* KFeO$_2$ (No. 19), pH: 7: a Pourbaix diagram (r²SCAN+U, with tabulated energies of ions and oxides) Gibbs free energy relative to the stable Pourbaix phases at 1.23 V and pH 7 0.33 eV atom⁻¹, fraction of non-O, non-H atoms dissolved or released as gas at pH 7 and 1.23 V 50 %, volume ratio of oxygen-containing solid products to the parent phase at pH 7 and 1.23 V 0.4
* marcasite LiO$_2$ (No. 58), pH: 7: a Pourbaix diagram (r²SCAN, with tabulated energies of ions and oxides) Gibbs free energy relative to the stable Pourbaix phases at 1.23 V and pH 7 0.50 eV atom⁻¹, fraction of non-O, non-H atoms dissolved or released as gas at pH 7 and 1.23 V 100 %, volume ratio of oxygen-containing solid products to the parent phase at pH 7 and 1.23 V 0.0
* CsFeO2 (Cc), pH: 7: a Pourbaix diagram (r²SCAN+U, with tabulated energies of ions and oxides) Gibbs free energy relative to the stable Pourbaix phases at 1.23 V and pH 7 0.37 eV atom⁻¹, fraction of non-O, non-H atoms dissolved or released as gas at pH 7 and 1.23 V 50 %, volume ratio of oxygen-containing solid products to the parent phase at pH 7 and 1.23 V 0.3
* Co3(PO4)2(OH)2 (P-1), pH: 7: a Pourbaix diagram (r²SCAN+U, with tabulated energies of ions and oxides) Gibbs free energy relative to the stable Pourbaix phases at 1.23 V and pH 7 0.10 eV atom⁻¹, fraction of non-O, non-H atoms dissolved or released as gas at pH 7 and 1.23 V 40 %, volume ratio of oxygen-containing solid products to the parent phase at pH 7 and 1.23 V 0.5
* W$_2$NiBe$_2$Si (No. 12), pH: 7: a Pourbaix diagram (r²SCAN, with tabulated energies of ions and oxides) Gibbs free energy relative to the stable Pourbaix phases at 1.23 V and pH 7 6.23 eV atom⁻¹, fraction of non-O, non-H atoms dissolved or released as gas at pH 7 and 1.23 V 50 %, volume ratio of oxygen-containing solid products to the parent phase at pH 7 and 1.23 V 1.1
* Ni$_2$BeSi$_2$ (No. 164), pH: 7: a Pourbaix diagram (r²SCAN, with tabulated energies of ions and oxides) Gibbs free energy relative to the stable Pourbaix phases at 1.23 V and pH 7 5.32 eV atom⁻¹, fraction of non-O, non-H atoms dissolved or released as gas at pH 7 and 1.23 V 70 %, volume ratio of oxygen-containing solid products to the parent phase at pH 7 and 1.23 V 0.7
* TaCoBa2O6 (P4/mbm), pH: 7, window: pH: a Pourbaix diagram (r²SCAN+U, with tabulated energies of ions and oxides) Gibbs free energy relative to the stable Pourbaix phases at 1.23 V and pH 7 0.20 eV atom⁻¹, fraction of non-O, non-H atoms dissolved or released as gas at pH 7 and 1.23 V 50 %, volume ratio of oxygen-containing solid products to the parent phase at pH 7 and 1.23 V 0.5
* Sr2GaSbO6 (R-3), pH: 7: a Pourbaix diagram (r²SCAN, with tabulated energies of ions and oxides) Gibbs free energy relative to the stable Pourbaix phases at 1.23 V and pH 7 0.20 eV atom⁻¹, fraction of non-O, non-H atoms dissolved or released as gas at pH 7 and 1.23 V 50 %, volume ratio of oxygen-containing solid products to the parent phase at pH 7 and 1.23 V 0.5